DFT results

compound	space group	system	method	volume [Å³/atom]	measured
hexagonal HfSeTe	P-6m2	under biaxial strain of -0.5% in the (0001) plane	rev-vdW-DF2	27	-
SbBiO4	Cmcm	-	LDA	13	SbBiO4 (C2/c): volume = 12.86 Å³/atom (293 K, diffraction)
monoclinic In2Ga2AlAs5	Cm	+0.5% uniaxial deformation along [001]	GFN1-xTB (tight binding)	24	-
Hg3Zn3SeTe5	P3m1	+1.5% biaxial strain in the (0001) plane	WC	30	-
orthorhombic BaPbO3	Imma	starting from the Imma phase	MACE-MPA-0 (machine-learned potential)	16	volume = 15.44 Å³/atom (diffraction)
trigonal In4Se3S	P3m1	-	PBE+D3	29	-
tetragonal MnFe4Pt2Ni3	P4mm	-	PBE	13	-
trigonal BeHg2S2Se	P3m1	-	MACE-MPA-0 (machine-learned potential)	23	-
CdTe	-	-4.5% uniaxial deformation along [111]	r2SCAN+rVV10	34	unstrained CdTe (F-43m): volume = 34.01 Å³/atom (diffraction)
PtSn4-type IrSn4	-	-	PBEsol	23	IrSn4 (I41/acd): volume = 22.66 Å³/atom (diffraction)
orthorhombic CoSO4	Cmcm	under biaxial strain of +1.2% in the (100) plane	PBE	12	unstrained CoSO4 (Pnma): volume = 11.45 Å³/atom (diffraction)
rhombohedral NiAl	R-3m	under biaxial strain of +0.8% in the (0001) plane	LDA	12	unstrained NiAl (Pm-3m): volume = 11.96 Å³/atom (diffraction)
rhombohedral CaLa2FeO6	R-3	-	PBEsol	13	-
orthorhombic Hf2SiNb2N5	Immm	-	PBE	11	-
Al4AsP3	P-43m	-	PET-OMAD-S (machine-learned potential)	21	-
AgSb2	P21/c	-	PBE+D3(BJ)	29	-
AlBN2	P-6m2	at 1 GPa	PBE+D3	12	-
hexagonal AlB2N3	P63/mmc	1.5 GPa	PBE+D3(BJ)	11	-
trigonal Hg4S2SeTe	P3m1	30% unlike-species pairs, P3m1 ordering	PET-OMat-S+D3(BJ) (machine-learned potential)	29	-
L12 Fe3Ni	Pm-3m	-	MACE-MPA-0 (machine-learned potential)	12	-
cubic HfSi	Fm-3m	-	PET-OMAD-S (machine-learned potential)	19	HfSi (Pnma): volume = 16.97 Å³/atom (diffraction)
cubic SrPb3	Pm-3m	under biaxial strain of +1% in the (111) plane	SCAN	31	unstrained SrPb3 (P4/mmm): volume = 30.84 Å³/atom (diffraction)
SbBr3	C2/m	-	r2SCAN+rVV10	34	SbBr3 (P212121): volume = 34.39 Å³/atom (diffraction)
fluorite CdF2	Fm-3m	at 12 GPa	r²SCAN	12	CdF2 (Fm-3m) at ambient pressure: volume = 13.03 Å³/atom (diffraction)
monoclinic CoNi3GeSi3	Pm	under biaxial strain of -1.2% in the (001) plane	MACE-MPA-0 (machine-learned potential)	12	-
cubic KLiWCl6	F-43m	-	SevenNet-l3i5 (machine-learned potential)	26	-
YAlO3	Imma	-	r²SCAN	10	YAlO3 (P63/mmc): volume = 12.34 Å³/atom (diffraction)
GaPO4	I-4	-	PET-OMat-S (machine-learned potential)	16	GaPO4 (P3121): volume = 12.74 Å³/atom (293 K, diffraction)
Ca3Ga	Fm-3m	at 6 GPa	r2SCAN+D4	25	-
rhombohedral PbSi4C5	R3m	-	PET-MAD-S 1.6 (machine-learned potential)	12	-
tetragonal In2Ga3Sb5	I-4m2	-	PET-OMat-S+D3(BJ) (machine-learned potential)	31	-
orthorhombic YScSb4	Amm2	under biaxial strain of -2.4% in the (100) plane	PET-OMat-S (machine-learned potential)	26	-